{"compound": "cubic CaSiO₃ perovskite", "system": "-2.25% biaxial strain parallel to (001)", "method": "DFT (PBEsol)", "V/N [Å³ per atom]": 8.8, "experimental value": "unstrained CaSiO3 (P-1): volume = 13.23 Å³/atom (diffraction)"}
{"compound": "C₂H₄N₂Te₂", "space_group": "P2₁/c", "method": "HISS+SOC", "remark": "doubtful", "directionally averaged hole effective mass (harmonic mean) [m₀]": 2.039}
{"compound": "theta-Al₂Cu", "system": "[100] axis strained uniaxially by -0.75%", "method": "HSE06 hybrid DFT", "computed E_gap [eV]": 0.00, "experimental value": "unstrained Al2Cu (Al2Cu type, I4/mcm): band gap = 0 eV (a metal, no gap)"}
{"compound": "C₁₇H₁₅NO₄", "space_group": "P1", "system": "under an applied pressure of 4.5 GPa", "method": "HSE06+D3", "computed E_gap [eV]": 3.19}
{"compound": "PbMnWO6", "space_group": "P312", "method": "MACE-MPA-0 (machine-learned potential)", "K_0 [GPa]": 91}
{"compound": "BaPbZr₂O₆", "space_group": "Amm2", "method": "DFT (PBEsol)", "remark": "doubtful", "electron band mass [m₀]": 0.67}
{"compound": "ordered Ba₀.₅Sr₀.₅SeO₄", "space_group": "P3̄m1", "method": "DFT-LDA", "V/N [Å³ per atom]": 17.7}
{"compound": "C₇H₇NO₃S", "space_group": "P1̄", "method": "r2SCAN+D3(BJ)", "V/N [Å³ per atom]": 9.7, "experimental value": "volume = 10.10 Å³/atom (120 K, diffraction)"}
{"compound": "PdGa", "space_group": "Pm3̄m", "method": "MS2", "V/N [Å³ per atom]": 14.4, "experimental value": "PdGa (P213): volume = 14.68 Å³/atom (295 K, diffraction)"}
{"compound": "SrTa₂V₂O₁₁", "space_group": "Cm", "method": "HSE06 hybrid DFT", "length of lattice vector a [Å]": 9.541, "unit-cell parameter b [Å]": 5.546, "lattice constant c [Å]": 9.570, "ρ [g cm⁻³]": 5.054, "mean distance to the closest neighbouring atom [Å]": 1.809, "lattice angle β of the conventional cell [°]": 109.3}
{"compound": "Fe₃Ir", "space_group": "P6₃/mmc", "method": "MACE-MPA-0 (machine-learned potential)", "remark": "without LO-TO splitting", "highest optical phonon frequency at Γ [cm⁻¹]": 175}
{"compound": "In3GaBP5", "space_group": "R3m", "method": "HSE06 hybrid DFT", "computed E_g^dir [eV]": 0.522}